Calculated properties

Li5AsO (Pnma)
functional: a learned potential, on a structure that the potential relaxed and DFT didn't
volume after relaxation with a machine-learning interatomic potential instead of DFT: 12.13 Å³/atom
E_f (MLIP energy and geometry, not DFT-relaxed): -1.334 eV per atom
ML-potential decomposition energy (negative if stable, structure relaxed by the potential and not by DFT): 36 meV atom⁻¹

calcite-type VBO3 (R-3c), transition: Curie
functional: r2SCAN+U fit to orders, Monte Carlo
T_C (energy-mapping method): 57 K
experiment: Curie temperature 32 K (roughly)

Ga2SbP (I-42d)
functional: DFT (r2SCAN)
net magnetic moment μ: 0.00 μ_B/atom

tantalum nickel hydride Ta3NiH4 (P4)
functional: a learned potential, on a structure that the potential relaxed and DFT didn't
volume after relaxation with a machine-learning interatomic potential instead of DFT: 9.15 Å³/atom
E_f (MLIP energy and geometry, not DFT-relaxed): -0.086 eV per atom
ML-potential decomposition energy (negative if stable, structure relaxed by the potential and not by DFT): 104 meV atom⁻¹

copper molybdenum sulfide Cu2Mo2S5 (P-1)
functional: r2SCAN+rVV10
atomic volume: 17.1 Å³/atom

manganese rhodium antimonide MnRh3Sb4 (P2_1)
functional: r2SCAN+rVV10
site magnetic moment (max.): 3.66 μB
μ_0M: 0.00 T
spin polarization ratio at the Fermi energy (absolute value): 0.00 %
energetic preference for ferromagnetism over the lowest-lying alternative ordering: -38 meV per magnetic atom

thortveitite-type Cu2As2O7
functional: r2SCAN+U
modulus of rigidity: 37 GPa
Young's modulus: 99 GPa

Ba3BiIr2O9 (C2/c)
functional: DFT (r2SCAN)
atomic volume: 15.1 Å³/atom
experiment: volume 15.18 Å³/atom (diffraction)